Computed values

Task: estimate the PET-MAD-S 1.6 (machine-learned potential) result for Ga3AlN2Sb2 (Cm) (remark: without LO-TO splitting).
Answer: highest phonon wavenumber at q = 0 (without LO–TO splitting) 648 cm-1

Task: estimate the DFT-LDA result for cubic Sn₂Ga (Fm3̄m).
Answer: mean atomic volume 25.5 Å³/atom

Q: What does GFN1-xTB (tight binding) give for orthorhombic ordered Sn₀.₁₂₅Ge₀.₈₇₅ (Pmm2)?
A: The mean atomic volume is 25.2 Å³/atom.

Q: What does HSE06 hybrid DFT give for cubic In₄AsN₃ (P4̄3m)?
A: The calculated electronic band gap is 0.00 eV.

Q: What does r²SCAN0 give for monoclinic PtZrSe₄ (P2/m) ([001]–[010] shear strain: +2.25%)?
A: The calculated minimum direct band gap is 1.749 eV.

Q: What does AM05 give for monoclinic ZnMg₅O₆ (C2/m) ((001) plane strained biaxially by -1%)?
A: The electron effective mass m* is 0.32 m_e.

Task: estimate the GGA-PBEsol result for MnVAs2Br2 (Pm) (+4.5% shear strain between [010] and [001]).
Answer: maximum local spin moment 2.962 μB, E(ε) − E(0) 3.944 meV per atom and σ_shear 1.392 GPa

Q: What does HSE06@PBE give for monoclinic AgLiP₂S₆ (C2) ((010) plane strained biaxially by -1%)?
A: The calculated electronic band gap is 2.33 eV.

Task: estimate the GGA-PBEsol result for trigonal Nb₂TaC₃ (P3̄m1) (at the lattice parameters of TaNb₂N₃).
Answer: density of states N(E) averaged over approximately E_F ± 0.2 eV 0.300 states/eV per atom

Task: estimate the GGA-PBEsol result for CrReO6 (P4mm) (on the lattice of CrMoO6).
Answer: net spin moment 0.02 μB per atom

Task: estimate the GGA-PBE result for orthorhombic Ta₂O₅ (Cmmm) ((100) plane strained biaxially by +0.5%) (remark: doubtful).
Answer: electron effective mass m* 0.42 m_e

Task: estimate the SevenNet-0 (machine-learned potential) result for HfZr2TiO8 (P-4m2).
Answer: mean atomic volume 11.2 Å³/atom

Q: What does mBJ give for rhombohedral VO (R3̄m) (-0.5% [0001] uniaxial strain)?
A: The net spin moment is 0.00 μB per atom.

Q: What does PBE+D4 give for monoclinic As₂Te₃ (C2/m)?
A: The B_0 is 35 GPa.
Experiment gives it a bulk modulus of 24 GPa (powder, high-pressure X-ray diffraction).

Q: What does DFT-LDA give for trigonal SnGeCO (P3m1)?
A: The E_f is -0.23 eV/atom.

Q: What does r²SCAN+rVV10 give for a freestanding sheet of GeSb₂Se₄?
A: The E_f is -0.19 eV/atom.

Q: What does GGA-PBE give for tetragonal SnTiCs₄Cl₁₂ (P4/mmm) (remark: doubtful)?
A: The electron effective mass m* is 4.61 m_e.

Q: What does GGA-PBEsol give for orthorhombic SnGeSi₂O₈ (Cmmm)?
A: The mean atomic volume is 9.3 Å³/atom.

Q: What does DFT-LDA give for TaTi5C4Si2 (P-3m1)?
A: The calculated electronic band gap is 0.00 eV.

Q: What does GGA-PBEsol give for AlN (+1.6% [112̄0] uniaxial strain)?
A: The mean ε_trans is -0.421 %.

Q: What does GW (G0W0 from PBE) give for CdZnTe2 (P-4m2) (+1.6% uniaxial strain along [001])?
A: The calculated minimum direct band gap is 1.338 eV.

Q: What does PET-OMAD-S (machine-learned potential) give for BaSnS3 (P63/mmc) (remark: without LO-TO splitting)?
A: The highest phonon wavenumber at q = 0 (without LO–TO splitting) is 338 cm-1.

Task: estimate the DFT-LDA result for trigonal AlScIn₂N₄ (P3m1) (remark: doubtful: it includes the strain energy of another functional's geometry).
Answer: E_f -0.96 eV/atom

Q: What does MACE-MPA-0 (machine-learned potential) give for monoclinic NbTaY₂O₈ (C2) (+1.2% [100] uniaxial strain)?
A: The E(ε) − E(0) is 0.822 meV per atom and the uniaxial stress (+ tensile, − compressive) is 1.659 GPa.